Q: What does DFT-LDA give for CsKNaScF6 (Pmmm) (remark: doubtful: the cell and its end members may not have kept one structure)?
A: The K2NaScF6–Cs2NaScF6 mixing energy (P4/mmm endmembers as reference) is 0.999 meV per atom.

Task: estimate the DFT-LDA result for a neutral S vacancy (next to 3 Ta) in TaMoS4 (P-6m2) (24-atom cell).
Answer: electronic DOS in a window of about ±0.4 eV centered on the Fermi energy 0.256 states/eV per atom

Task: estimate the DFT-LDA result for O substituting for F in AgAuF4 (I4/mcm) (12.5% O).
Answer: lattice parameter along the a axis 5.503 Å, unit-cell parameter c 10.37 Å, avg. dopant–NN distance 1.921 Å and lattice volume change on a per-atom basis -2.828 %

Task: estimate the vdW-DF-cx result for the (110) HZO surface (I41/a) (d_slab = 7.1 Å).
Answer: electron affinity χ 2.3 eV

Q: What does PET-MAD-S 1.6 (machine-learned potential) give for Cu_i[0] in TlYS2 (R-3m) (relative to the pure elements, supercell of 28 atoms)?
A: The ΔEf is 1.0 eV.

Task: estimate the DFT (PBEsol) result for the (010) orthorhombic palladium monosilicide surface (d_slab = 10.4 Å).
Answer: electronic DOS in a window of about ±0.2 eV centered on the Fermi energy 0.339 states/eV per atom

Q: What does DFT (PBEsol) give for Pt2In3Al (Cmmm) (remark: without LO-TO splitting)?
A: The ω_max(Γ) is 259 cm-1.

Q: What does DFT (PBEsol) give for the (11-20) GeSnC2 surface (R3m) (d_slab = 3.4 Å) (remark: doubtful: it includes the strain energy of another functional's geometry)?
A: The surface energy per unit area is 1.0 J m⁻².

Task: estimate the MACE-MPA-0 (machine-learned potential) result for the (11-20) Cr2AsSb surface (P-6m2) (d_slab = 7.6 Å).
Answer: surface energy per unit area 1.0 J m⁻²

Q: What does HSE06@PBE give for a nanosheet of BiSbSeTe2 (C2/m) (2 layers thick)?
A: The electron affinity χ is 4.3 eV.

Task: estimate the DFT (PBEsol) result for Ba2ZrTiO6 (P4mm).
Answer: total (electronic + ionic) dielectric constant 53

Q: What does PBEsol+U give for TiC2O6 (C222)?
A: The directional harmonic mean hole mass ⟨1/mh*⟩⁻¹ is 1.984 m_e.

Task: estimate the DFT (PBE) result for the (11-20) Al5P2As3 surface (R3m) (d_slab = 8.0 Å).
Answer: surface energy per unit area 0.8 J m⁻²

Q: What does SevenNet-l3i5 (machine-learned potential) give for As_Zn[0] in RbZn4As3 (P4/mmm) (relative to the pure elements, supercell of 32 atoms)?
A: The ΔEf is 1.1 eV.

Q: What does DFT (PBEsol) give for HfSnGeSiO8 (P-1)?
A: The electron effective mass m* is 0.33 m_e.

Task: estimate the PET-OMat-S (machine-learned potential) result for AgBiO2 (C2/m).
Answer: V/N 19 A^3/atom

Q: What does PBE+D3(BJ) give for a neutral H interstitial in Ga2TeSe (P-6m2) (32-atom cell, from the pure elements) (remark: doubtful)?
A: The ΔEf is 1.4 eV.

Q: What does DFT-LDA give for Bi_Te (site 3 of 3) in Sb4Se3Te3 (P1) (1-in-9 replacement)?
A: The theoretical highest occupied to lowest unoccupied eigenvalue gap is 0.000 eV.

Task: estimate the AM05 result for zincblende aluminum nitride.
Answer: speed of sound (longitudinal, polycrystalline) 10.54 km s⁻¹, shear sound speed (polycrystalline) 6.070 km s⁻¹ and ΘD (elastic) 916.9 K
As measured, AlN (P63mc) has a longitudinal speed of sound of 10.4 km/s and a transverse speed of sound of 6.396 km/s (single crystal, average of measured single-crystal elastic constants). As measured, AlN (wurtzite, P63mc) has a Debye temperature of 1150 K.

Task: estimate the PET-OMat-S (machine-learned potential) result for In_Si (site 1 of 2) in TaNbSi2C4 (P3m1) (1-in-8 replacement).
Answer: substitutional energy 1.7 eV

Task: estimate the PET-OMAD-S (machine-learned potential) result for the (11-20) B4 magnesium selenide surface (d_slab = 8.4 Å).
Answer: surface energy per unit area 0.4 J m⁻²

Q: What does DFT (PBEsol) give for Co_Ag in RbAgO (I4/mmm) (1-in-12 replacement)?
A: The substitutional energy is 0.0 eV.

Task: estimate the DFT (PBEsol) result for Fe3NiB4 (Pm).
Answer: E_form -0.4 eV/atom

Task: estimate the DFT (PBEsol) result for the (100) rutile vanadium dioxide surface (P42/mnm) (d_slab = 13.7 Å).
Answer: theoretical VBM–CBM gap 0.0 eV
In experiments on bulk VO2 (phase not stated), the band gap is 0.6 eV (approximate value).